Ba2ErNbO6 [Fm-3m] by MACE-MPA-0 (machine-learned potential) → cell volume per atom 15.4 Å³ per atom
K2NiF4-type Ca2GeO4, (001) plane strained biaxially by +1.5% by DFT (PBEsol) → cell volume per atom 11.9 Å³ per atom [experiment: unstrained Ca2GeO4 (Pnma): volume 14.46 Å³/atom (295 K, diffraction)]
TiCrP [P-62m], (0001) plane strained biaxially by +0.8% by hybrid DFT (HSE06) → cell volume per atom 12.5 Å³ per atom [experiment: unstrained TiCrP (P-62m): volume 12.96 Å³/atom (diffraction)]
C5H5N3O [P-1] by SevenNet-0+D3(BJ) (machine-learned potential) (remark: doubtful: it relaxed to a cell whose proportions differ from the given one's by over 8%) → cell volume per atom 9.9 Å³ per atom [experiment: volume 9.55 Å³/atom (10 K, diffraction)]
MgCd5Se2Te4 [P3m1] by hybrid DFT (HSE06) → cell volume per atom 32.9 Å³ per atom
IrPd [I4_1/amd] by hybrid DFT (HSE06) → cell volume per atom 14.2 Å³ per atom
Nb6NiAg [Pm-3] by r2SCAN+rVV10 → cell volume per atom 16.9 Å³ per atom
FeCo7 [P-6m2] by DFT (PBEsol) → cell volume per atom 10.5 Å³ per atom
Sc2V2O7 [C2/m], no spin by SOGGA → cell volume per atom 12.4 Å³ per atom
HgTe [P3221], -3.6% uniaxial strain along [0001] by DFT-LDA → cell volume per atom 28.3 Å³ per atom [experiment: unstrained HgTe (F-43m): volume 33.85 Å³/atom (diffraction)]
MnRhPd6 [P4/mmm] by DFT (r2SCAN) (remark: doubtful) → cell volume per atom 14.8 Å³ per atom
ordered GaSe0.5S0.5 [P2/m], +1% [010] uniaxial strain by DFT (PBEsol) → cell volume per atom 21.1 Å³ per atom